Formula & Space group & System & Method & Remark & Result & experiment \\
\hline
KGdZnS$_3$ (potassium gadolinium zinc sulfide) & Cmcm & - & PBE & - & ΔE$_f$ -1.52 eV/atom & - \\
Rb$_4$Mg$_2$FeCl$_{11}$ (rubidium magnesium iron chloride) & Amm2 & - & r2SCAN+U+rVV10 & - & volume per atom 27.3 Å3/atom & - \\
intermetallic Lu$_2$Pt$_2$In & P4/mbm & - & PBE & - & ΔE$_f$ -1.06 eV/atom & - \\
GdCo$_2$Ni$_4$Si$_4$ (gadolinium cobalt nickel silicide) & C2/m & - & r2SCAN & - & volume per atom 12.2 Å3/atom & - \\
Rh$_2$O$_3$ (rhodium oxide) & Cmc2$_1$ & spin-unpolarized & r2SCAN & - & ΔE$_f$ -0.71 eV/atom & Rh2O3 (phase not stated): formation enthalpy -383 kJ/mol (298 K) \\
orthorhombic Sb$_2$Se$_3$ & Pnma & - & PBE & - & total magnetic moment per atom 0.00 Bohr magnetons per atom & - \\
Na$_2$PbI$_4$ (sodium lead iodide) & Cmmm & - & r2SCAN+rVV10 & - & theoretical density 4.83 g/cc; signed distance to the hull of all other phases (positive above) 2 meV per atom; cohesive energy E$_c$ 2.75 eV/atom & - \\
matlockite-type CaFI & - & - & HSE06+D3 & - & computed electronic band gap 5.16 eV & - \\
BaPbF$_6$ (barium lead fluoride) & R$\bar{3}$m & - & PBE & - & total magnetic moment per atom 0.00 Bohr magnetons per atom & - \\
BaHfN$_2$ (barium hafnium nitride) & P4/nmm & - & HSE06 & - & computed electronic band gap 2.34 eV & band gap 2.17 eV (polycrystal, optical absorption edge) \\
Nd$_2$Th$_3$O$_9$ (neodymium thorium oxide) & I$\bar{4}$m2 & - & r2SCAN & 4f moments left out & total magnetic moment per atom 0.00 Bohr magnetons per atom & - \\
intermetallic Sc$_3$Sn$_2$ & Pnma & - & r2SCAN & - & theoretical density 4.96 g/cc; signed distance to the hull of all other phases (positive above) 116 meV per atom; cohesive energy E$_c$ 4.35 eV/atom; DOS at E$_F$ 0.39 per eV per atom & - \\
intermetallic EuNi$_2$ & P6$_3$/mmc & - & r2SCAN & - & total magnetic moment per atom 2.17 Bohr magnetons per atom & - \\
Cs$_2$MnVI$_6$ (cesium manganese vanadium iodide) & Fm$\bar{3}$m & - & r2SCAN+U+rVV10 & - & max. atomic moment 4.60 μB; spontaneous magnetization 0.24 T; E(lowest non-FM order) − E(FM) 9 meV per magnetic atom & - \\
TiBe4Al & F-43m & - & r2SCAN & - & total magnetic moment per atom 0.21 Bohr magnetons per atom & - \\
intermetallic LuPd$_2$Bi & Fm$\bar{3}$m & - & r2SCAN & - & theoretical density 12.51 g/cc; cohesive energy E$_c$ 4.43 eV/atom; DOS at E$_F$ 0.23 per eV per atom & - \\